Calculated properties

r2SCAN gives AlInGa6Sb8 (F-43m) (at 1.5 GPa) a lattice constant a of 12.28 Å, a density of 5.504 g/cm³, a mean distance to the nearest neighbour of 2.647 Å, a shortest distance from Al to its first shell of neighbours of 2.665 Å, a longest distance from Al to its first shell of neighbours of 2.665 Å and a change in volume of -2.647 %.

PBEsol gives cubic ZrN an elastic constant C44 of 125.1 GPa, a Poisson's ratio (Hill average) of 0.249, a longitudinal speed of sound in a polycrystal of 8.106 km/s, a transverse speed of sound in a polycrystal of 4.687 km/s and an elastic Debye temperature of 680.5 K. In experiments on it, the C44 is 138 GPa (295 K, neutron scattering), the Poisson's ratio is 0.25 and the Debye temperature is 515 K (calorimetric).

PBEsol gives ScNaSn (F-43m, no. 216) a density of states within about 0.2 eV of the Fermi level of 0.234 states/eV per atom and a mean Fermi velocity of 4.340 10⁵ m/s.

PBE+D3(BJ) predicts that In5PSb4 (R3m) (remark: doubtful: it includes the strain energy of another functional's geometry) has an energy of formation of 0.0 eV per atom.